DFT results

WK2O4 (space group C2/m, no. 12), at 6 GPa by r²SCANh → calculated lowest direct band-gap energy E_dir 6.494 eV
Ga2Zn2Ba (space group P4/nmm, no. 129) by PBE → electronic DOS in a window of about ±0.2 eV centered on the Fermi energy 0.475 states/eV per atom
SiO2 (space group I41/amd), -1.6% uniaxial strain along [100] by non-SCC DFTB (tight binding) → lowest ω_opt(Γ) (< 0 if imaginary) 377.6 cm-1
Bi2Te (space group P-3m1, no. 164), +1.5% biaxial strain in the (0001) plane by PBE → E_strained − E_unstrained 1.934 meV/atom, ⟨σ_∥⟩ (tension positive) 0.518 GPa
NaCl-type HfC by PBEsol → electronic DOS in a window of about ±0.2 eV centered on the Fermi energy 0.142 states/eV per atom, Hill shear modulus 194.5 GPa, E_Hill 465.0 GPa, elastic stiffness c11 553.6 GPa, elastic stiffness c12 104.9 GPa, elastic stiffness c44 176.8 GPa; vs experimental value: shear modulus = 186 GPa (average shear modulus), Young's modulus = 410 GPa (reference value at or below room temperature), C11 = 500 GPa (B1 NaCl, 298 K), C12 = 114 GPa (B1 NaCl, 298 K), C44 = 180 GPa (B1 NaCl, 298 K)
WN (space group P6_3/mmc, no. 194) by r2SCAN (remark: doubtful: it includes the strain energy of another functional's geometry) → relative energy E_rel vs. the WC-type polymorph -85.85 meV/atom
Al2LuLaO6 (space group P4/mmm, no. 123) by HSE06 → calculated lowest direct band-gap energy E_dir 5.222 eV
cinnabar HgTe by GW (G0W0@PBE) → calculated band gap E_g 1.12 eV; vs experimental value: HgTe (phase not stated): band gap = 0.0 eV (zero-gap material)
TiAsCl (space group P3m1, no. 156) by PBE+D3(BJ) (remark: without LO-TO splitting) → highest-frequency Γ mode without LO–TO splitting 321 cm-1
HfTeSe (space group P3m1, no. 156) by LDA (remark: doubtful: it includes the strain energy of another functional's geometry) → E_form -1.06 eV atom⁻¹
NiCoW4 (space group R-3m, no. 166) by r2SCAN (remark: doubtful: it includes the strain energy of another functional's geometry) → E_form 0.80 eV atom⁻¹
CaSrF4 (space group P4/mmm, no. 123) by HSE06@PBE → calculated band gap E_g 9.16 eV
Nb2KNaO6 (space group R3, no. 146) by PBE → m_e* 0.69 mₑ
CoIn3Li4O8 (space group C2/m, no. 12) by r2SCAN → maximum atom-resolved spin moment 0.000 μ_B
Ti2TaHfSi4 (space group Pmmm, no. 47) by r2SCAN → unit cell dimension a 3.644 Å, lattice parameter b 4.499 Å, unit-cell parameter c 7.570 Å, density 7.593 g cm⁻³, mean nearest-neighbour distance 2.614 Å
Sc3GaZn2O8 (space group R-3m, no. 166) by MACE-MPA-0 (machine-learned potential) → bulk modulus B 162 GPa
Mn3Ga (space group P21/m), +1% biaxial strain in the (010) plane, other dimensions held by PBE (remark: doubtful: the run may have ended in a false, metastable or unconverged electronic or spin state) → electronic DOS in a window of about ±0.2 eV centered on the Fermi energy 0.809 states/eV per atom, maximum atom-resolved spin moment 2.741 μ_B; vs experimental value: unstrained Mn3Ga (D0_22, I4/mmm): ordered moment = 3.29 μB (for Mn, 2b site, total magnitude, tilted 21 deg from c-axis, neutron diffraction)
SnGeS2 (space group Pmc2_1, no. 26) by r2SCAN → calculated band gap E_g 1.27 eV
GdPdPb (space group P63/mmc) by PBE+U → E_form -0.64 eV atom⁻¹
GeSi3O8 (space group Cmmm, no. 65), -0.75% uniaxial strain along [010] by PET-OMat-S (machine-learned potential) → volume per atom 8.4 Å^3/atom
NiAgPt2Si4 (space group Pm, no. 6) by PBE → calculated band gap E_g 0.00 eV
Mo4SSe7 (space group P3m1, no. 156), -3.6% biaxial strain in the (0001) plane, other dimensions held by PBE+D3(BJ) → E_strained − E_unstrained 40.42 meV/atom, ⟨σ_∥⟩ (tension positive) -9.815 GPa
TiNbSi4 (space group Amm2) by PET-OMat-S (machine-learned potential) → volume per atom 14.7 Å^3/atom
infinite-layer CoCaO2 (space group P4/mmm, no. 123) by LDA → net magnetic moment μ 0.48 μB per atom
SnGeO4 (space group P2/c, no. 13), -1.2% biaxial strain in the (100) plane by r2SCAN → volume per atom 10.3 Å^3/atom
PtHfSi (space group F-43m, no. 216) by r2SCAN → elastic stiffness c44 88.07 GPa, ν (Hill average) 0.316, aggregate compressional wave velocity V_P 4.755 km s⁻¹, speed of sound (shear waves, polycrystal) 2.468 km s⁻¹, Debye temperature from elastic constants 309.9 K
Al2CuTi (space group P4/mmm, no. 123) by PBEsol → E_form -0.40 eV atom⁻¹
Cu2HgSiO4 (space group P-3m1) by SevenNet-l3i5 (machine-learned potential) → Hill shear modulus 18.74 GPa, E_Hill 53.92 GPa, elastic stiffness c11 165.9 GPa, elastic stiffness c12 122.4 GPa, elastic stiffness c13 118.8 GPa, elastic stiffness c33 311.7 GPa
Zn3H4O5 (space group P-3m1, no. 164) by MACE-MPA-0+D3(BJ) (machine-learned potential) → volume per atom 8.6 Å^3/atom
rock salt LiCl by r2SCAN → m_e* 0.48 mₑ
simple cubic Sb by r2SCAN → volume per atom 29.4 Å^3/atom; vs experimental value: volume = 31.55 Å³/atom (diffraction)
Ga2Tl2SeTe3 (space group Pmm2, no. 25), at 4.5 GPa by PBE → electronic DOS in a window of about ±0.2 eV centered on the Fermi energy 0.414 states/eV per atom